Computed values

When Sb$_2$Se$_2$Te [R3m] (biaxial ε$_∥$ = -2%, (0001) plane) is calculated with PBE+D3(BJ), the ε$_{zz}$ (z normal to the (0001) plane) is 2.147 %.

When FeCoNi$_2$B$_4$ [Pm] is calculated with GGA-PBE, the density of states within about 0.2 eV of the Fermi energy is 0.414 states/eV per atom.

When a two-dimensional structure of Ti$_2$MoS$_4$Se$_2$ is calculated with GFN1-xTB (tight binding) (remark: doubtful: the gap is so narrow that the bands may be crossed or inverted), the computed VBM–CBM gap is 0.1 eV.

We ran PET-MAD-S 1.6 (machine-learned potential) on Ti2Hf3Nb2C7 [Imm2] (at 5 GPa) and found that its mean atomic volume is 11 Å3/atom.

When tetragonal PbTiO3 [P4mm] (-2% biaxial strain in the (110) plane) is calculated with MACE-MPA-0 (machine-learned potential), the mean atomic volume is 14 Å3/atom. As measured, unstrained PbTiO3 (P4mm) has a volume of 12.67 Å³/atom (158 K, diffraction).

We ran GGA-PBE on a two-dimensional structure of Ga$_6$SSe$_2$Te$_6$ and found that its density of states within about 0.2 eV of the Fermi energy is 0.321 states/eV per atom.

When VHf$_2$NbC$_4$ [Pmmm] (biaxial ε$_∥$ = -3%, (001) plane) is calculated with r²SCAN, the mean atomic volume is 11 Å3/atom.

When WMoN$_2$ [P3m1] (+2% biaxial strain parallel to (0001), zero out-of-plane strain) is calculated with GGA-PBE, the average nearest-neighbor distance ⟨d$_{NN}$⟩ is 2.179 Å, the minimum first-shell coordination distance d$_{min}$ of N is 2.157 Å and the maximum distance from N to its first-shell neighbors is 2.271 Å.

When LuScO$_3$ [P3m1] is calculated with LAK (remark: doubtful: the cell is unstable against strain in DFT), the bulk modulus K is 171 GPa.

We ran GGA-PBE on Li$_8$S$_3$O [Pm$\bar{3}$m] (+2.25% biaxial strain parallel to (001), zero out-of-plane strain) and found that its average nearest-neighbor distance ⟨d$_{NN}$⟩ is 2.303 Å, its minimum first-shell coordination distance d$_{min}$ of S is 2.449 Å and its maximum distance from S to its first-shell neighbors is 2.457 Å.

We ran MACE-MPA-0+D3(BJ) (machine-learned potential) on CuAu-ordered GaAlN$_2$ (biaxial ε$_∥$ = -2%, (001) plane) and found that its lowest zone-center optical phonon frequency (negative if imaginary) is 240.5 cm-1.

We ran PET-OMAD-S (machine-learned potential) on TlSe [P63/mmc] (+1% biaxial strain in the (0001) plane, other dimensions held) and found that its strain-induced change in total energy is 1.580 meV per atom and its direction-averaged in-plane stress σ$_{ip}$ (positive for tension) is 0.730 GPa.

We ran PET-MAD-S 1.6 (machine-learned potential) on SnSi$_5$ [P3m1] (biaxial ε$_∥$ = +1%, (0001) plane) and found that its strain-induced change in total energy is 2.278 meV per atom and its direction-averaged in-plane stress σ$_{ip}$ (positive for tension) is 1.612 GPa.

We ran GGA-PBEsol on SrSnO$_3$ [P4/mbm] (biaxial ε$_∥$ = -2.25%, (001) plane) and found that its average electron effective mass is 0.26 mₑ.

When Ag$_3$Cu$_5$O$_4$ [Cm] is calculated with GGA-PBEsol, the minimum first-shell coordination distance d$_{min}$ of O is 1.801 Å and the maximum distance from O to its first-shell neighbors is 1.840 Å.

When VTiTaC$_3$ [I4mm] (biaxial ε$_∥$ = +0.8%, (001) plane) is calculated with r²SCAN, the density of states within about 0.2 eV of the Fermi energy is 0.427 states/eV per atom.